Computed values

PBEsol predicts that PdNiGe in #129 (+0.5% uniaxial strain along [110]) has a density of states within about 0.2 eV of the Fermi level of 0.167 states/eV per atom, an energy relative to the unstrained cell of 0.221 meV/atom and a uniaxial stress, positive in tension of 1.069 GPa. WC gives CsCl-type CoGa a density of states within about 0.2 eV of the Fermi level of 0.712 states/eV per atom and a mean Fermi velocity of 2.643 10⁵ m/s. revTPSS predicts that LiSc2AuO2Te2 in P-4m2 has a density of states within about 0.2 eV of the Fermi level of 0.083 states/eV per atom. r2SCAN+D3(BJ)-ATM gives ZrAgSn in #107 a density of states within about 0.2 eV of the Fermi level of 0.578 states/eV per atom, a mean Fermi velocity of 4.855 10⁵ m/s, a Drude plasma energy (mean over directions) of 4.673 eV, a Drude plasma energy (in the basal plane) of 5.160 eV, a Drude plasma energy (along c) of 3.503 eV and a resistivity times mean free path, ρλ (mean over directions) of 12.89 10⁻¹⁶ Ω m². optB88-vdW predicts that L10 CoPt in P4/mmm (+2% uniaxial strain along [001], other dimensions held) has a density of states within about 0.2 eV of the Fermi level of 1.146 states/eV per atom, a mean Fermi velocity of 3.791 10⁵ m/s, a spin polarisation near the Fermi level of -64.63 %, a largest spin moment on one atom of 1.866 μB, an energy relative to the unstrained cell of 4.921 meV/atom and a uniaxial stress, positive in tension of 5.731 GPa. Experiment gives CoPt (P4/mmm) an ordered moment of 1.7 μB (for Co, on a powder). r2SCAN+rVV10 gives Mg2NiGa3 in #25 (on the lattice of Mg2PdGa3) a density of states within about 0.2 eV of the Fermi level of 0.344 states/eV per atom. r²SCAN gives Mg2La3Sn in #65 a density of states within about 0.2 eV of the Fermi level of 0.918 states/eV per atom, a Drude plasma energy (mean over directions) of 2.750 eV and a resistivity times mean free path, ρλ (mean over directions) of 20.41 10⁻¹⁶ Ω m². r²SCAN gives CaZn2In in #123 a density of states within about 0.2 eV of the Fermi level of 0.474 states/eV per atom, a Drude plasma energy (mean over directions) of 7.660 eV, a Drude plasma energy (in the basal plane) of 7.116 eV, a Drude plasma energy (along c) of 8.646 eV, a resistivity times mean free path, ρλ (mean over directions) of 8.653 10⁻¹⁶ Ω m² and a resistivity times mean free path, ρλ (in the basal plane) of 9.714 10⁻¹⁶ Ω m².